Simulation summary

- C14 Mg2Sr: DFT-r2SCAN density of states within about 0.4 eV of the Fermi level 0.674 states/eV per atom
- MnP2GeSe6, freestanding sheet: DFT-PBEsol largest spin moment on one atom 4.044 μB
- GaAl2N3 (space group Immm), +0.8% uniaxial strain along [100]: PBEsol+D3(BJ) mean electron mass 0.37 electron masses
- trigonal Ge3Si (space group P3m1): PET-OMat-S (machine-learned potential) lowest optical phonon at the zone centre (negative if imaginary) 63.62 cm⁻¹
- AlB2-type NbB2 (space group P6/mmm): DFT-r2SCAN lattice constant a 3.101 Å, lattice constant c 3.323 Å, density 6.871 g/cm³, mean distance to the nearest neighbour 2.008 Å, shortest distance from B to its first shell of neighbours 1.791 Å, longest distance from B to its first shell of neighbours 1.791 Å [experiment: a = 3.085, c = 3.311 Å (C32, B-rich), density 6.98 g/cm³ (hexagonal)]
- orthorhombic Pt2TaSi3 (space group Pmc21): LAK density of states within about 0.4 eV of the Fermi level 0.272 states/eV per atom
- orthorhombic chromic anhydride (CrO3) (space group Ama2), +3% uniaxial strain along [100]: r²SCAN+D3(BJ) (remark: doubtful) computed band gap 2.02 eV [experiment: unstrained CrO3 (Ama2): optical gap 2.0 eV (crystalline)]
- NiAs-type chromium(II) telluride, -1.2% biaxial strain in the (11-20) plane: DFT-PBEsol volume 20.5 Å³ per atom [experiment: unstrained CrTe (P63/mmc): volume 21.31 Å³/atom (diffraction)]
- FeB-type titanium monosilicide, -0.8% biaxial strain in the (010) plane: DFT-PBEsol lattice constant a 6.400 Å, lattice constant b 3.643 Å, lattice constant c 4.924 Å, density 4.394 g/cm³, mean distance to the nearest neighbour 2.460 Å, shortest distance from Si to its first shell of neighbours 2.390 Å [experiment: TiSi (Pnma): a = 6.55, b = 3.64, c = 4.99 Å (published cell of synthetic TiSi, on the paper's own axes); unstrained TiSi (Pnma): density 4.21 g/cm³ (X-ray)]
- NbVMoO8 (space group Cm): DFT-PBEsol volume 13.3 Å³ per atom
- monoclinic indium digermanate, at 1.5 GPa: PET-MAD-S 1.6+D3(BJ) (machine-learned potential) volume 12.7 Å³ per atom [experiment: In2Ge2O7 (C2/m) at ambient pressure: volume 12.54 Å³/atom (diffraction)]
- Co2GeSi (space group P21): SevenNet-0 (machine-learned potential) volume 11.7 Å³ per atom
- Al4TeSe2S (space group P3m1): PBE+D3(BJ) volume 25.1 Å³ per atom
- alpha-quartz beryllium difluoride, +2.25% shear strain between [11-20] and [0001]: HSE06@PBE computed smallest direct gap 10.59 eV
- calcium magnesium disilicate diopside: DFT-r2SCAN mean distance from the Mg site to its 6 nearest neighbours 2.078 Å
- monoclinic MoWCd2O8 (space group P2), -1.2% uniaxial strain along [001]: DFT-PBE (remark: doubtful: the k-points may have missed a band edge, or a crossing of bands) mean electron mass 1.60 electron masses